DFT results

1. Bi3Se4 (R-3m), sheet, 1 layer: PBE+D3(BJ) cleavage energy 0.4 J/m^2
2. GaAlSbAs (R3m), neutral Al interstitial, 28-atom cell, from the pure elements: PET-MAD-S 1.6 (machine-learned potential) E_f 1.9 eV
3. ScInO3 (R3c): MACE-MPA-0 (machine-learned potential) elastic constant C44 70.88 GPa, Poisson's ratio (Hill) 0.308, polycrystalline longitudinal elastic wave velocity vl 6.857 km s⁻¹, vt (polycrystal) 3.614 km s⁻¹, elastic-constant Debye temperature TD 516.6 K
4. Ta3SbO10 (Pmm2), fluorine-on-oxygen substitution (site 10 of 10), F doping level: 5%: PBEsol unit cell dimension a 3.868 Å, length of lattice vector b 3.883 Å, c 13.10 Å, mean distance between the dopant and its 2 nearest neighbours 2.036 Å, relative variation of the volume per atom 1.730 %
5. Ag3Pt (Pm-3m): revPBE electronic density of states near the Fermi level (within about 0.4 eV) 0.295 states/eV per atom, mixing energy relative to Ag and Pt in the Fm-3m structure 10.74 meV atom⁻¹
6. InGa3Al2N6 (P-4m2), lead-on-indium substitution, substituted fraction x = 1/4: PW91 (remark: doubtful) net spin magnetisation per cell 0.103 μ_B, highest spin magnetic moment among all atomic sites 0.011 μ_B
7. Cd2ZnSSe2 (I-4m2), (100) surface plane, film thickness 10.5 Å: PBE+D3 ionization potential 5.7 eV
8. In3Ga5Se8, sheet: PBE EA 4.1 eV
9. Mn2ZnAl (P4/mmm), (110) surface plane, film thickness 3.8 Å: PBEsol electronic density of states near the Fermi level (within about 0.2 eV) 1.061 states/eV per atom, degree of spin polarisation around EF -47.33 %, highest spin magnetic moment among all atomic sites 3.182 μ_B
10. lead(II) oxalate (P-1), sheet, layer count 2: HSE06@PBE EA 2.3 eV
11. magnesium telluride (F-43m): GW (G0W0@PBE) calculated bandgap energy 3.5 eV; vs experimental value: band gap 3.6 eV
12. HfPtSi (Pnma), (010) surface plane, film thickness 5.9 Å: r²SCAN mean NN distance 2.512 Å, film thickness t from the outermost nuclear positions 4.197 Å, closest atom–atom distance 2.316 Å